Benchmark for C4H16Ga2MnN4S4 (C2/c)

Volume
- calculated, r2SCAN+rVV10: 10.5 Å³/atom
- lab: 10.94 Å³/atom (293 K, diffraction)